Benchmark for InGaO3 (P63/mmc)

### Lattice constant c
| source | value | notes |
|---|---|---|
| measured | 12.039 Å | database record of J. Inorg. Nucl. Chem. 30 |
| GGA-PBE | 12.22 Å | calculated |

### Lattice constant a
| source | value | notes |
|---|---|---|
| measured | 3.31 Å | database record of J. Inorg. Nucl. Chem. 30 |
| GGA-PBE | 3.369 Å | calculated |

### Volume
| source | value | notes |
|---|---|---|
| measured | 11.42 Å³/atom | diffraction |
| GGA-PBEsol | 11.75 Å³/atom | calculated |
| vdW-DF2 | 12.89 Å³/atom | calculated |
| MACE-MPA-0 (machine-learned potential) | 12.01 Å³/atom | calculated |
| PET-MAD-S 1.6 (machine-learned potential) | 11.49 Å³/atom | calculated |
| GGA-PBE | 12.01 Å³/atom | calculated |
| r²SCAN | 11.5 Å³/atom | calculated |
| PET-OMat-S (machine-learned potential) | 12.01 Å³/atom | calculated |
| WC | 11.74 Å³/atom | calculated |
| SevenNet-0 (machine-learned potential) | 11.98 Å³/atom | calculated |
| rSCAN | 11.62 Å³/atom | calculated |
| PBE+D3(BJ) | 11.96 Å³/atom | calculated |
| SevenNet-l3i5 (machine-learned potential) | 11.99 Å³/atom | calculated |
| LDA | 11.39 Å³/atom | calculated |